First-principles data

When TiMo3 (space group Immm) is calculated with DFT (r2SCAN) (remark: without LO-TO splitting), the ω_max(Γ) is 302 cm-1.

We ran SevenNet-0+D3(BJ) (machine-learned potential) on GaCl3 (space group P-1) (remark: without LO-TO splitting) and found that its ω_max(Γ) is 430 cm-1.

We ran PBEsol+SOC on PdCuO2 (space group R-3m) and found that its electronic DOS in a window of about ±0.2 eV centered on the Fermi energy is 0.799 states/eV per atom.

When PbZn3Se2Te2 (space group Amm2) is calculated with DD-RSH-CAM, the calculated electronic band gap is 1.67 eV.

We ran mBEEF on Cu5Sn (space group R32) and found that its electronic DOS in a window of about ±0.2 eV centered on the Fermi energy is 0.275 states/eV per atom.

We ran BEEF-vdW on CsSrAs (space group P4/nmm) (remark: without LO-TO splitting) and found that its ω_max(Γ) is 142 cm-1.

When zinc telluride (+0.5% uniaxial deformation along [111]) is calculated with DFT (r2SCAN), the cell volume per atom is 28.6 Å³ per atom. Experiment gives unstrained ZnTe (F-43m) a volume of 28.22 Å³/atom (diffraction).

When Na2SrGeI6 (space group R3) is calculated with DFT (r2SCAN), the frequency of the lowest Γ-point optical mode (negative values denote imaginary frequencies) is 37.22 cm-1, the one-third of the trace of the high-frequency dielectric tensor is 4.138, the directionally averaged long-wavelength refractive index is 2.034 and the birefringence Δn (ne − no) is 0.019.

When copper cadmium germanium sulfide (space group I-42m) is calculated with PET-OMAD-S (machine-learned potential), the cell volume per atom is 19.3 Å³ per atom. In the lab, Cu2CdGeS4 (Pmn21) shows a volume of 19.85 Å³/atom (diffraction).

When MgAuZn2Se4 (space group I-42m) is calculated with hybrid DFT (HSE06), the electronic DOS in a window of about ±0.2 eV centered on the Fermi energy is 0.512 states/eV per atom.

When Ga4AlP4Sb (space group Imm2) (-3% biaxial strain in the (001) plane) is calculated with DFT (PBEsol), the calculated Eg (direct) is 0.587 eV.

When ScC3O6H3 (space group R3m) is calculated with DFT (PBEsol), the low-frequency dielectric constant is 10.7.

When GeSb2STe3 (space group R3m) is calculated with r²SCAN+rVV10, the enthalpy of formation is -0.15 eV per atom.

We ran hybrid DFT (HSE06) on TiNb2Si2C5 (space group P3m1) and found that its cell volume per atom is 12.3 Å³ per atom.

We ran DFT (r2SCAN) on HfTi3C4 (space group Pm-3m) and found that its electron-phonon interaction constant lambda is 0.217 and its electronic MFP λe (T = 300 K) is 18.77 nm.

We ran DFT (PBEsol) on K3VSe4 (space group I-43m) and found that its electron effective mass is 0.98 m_0.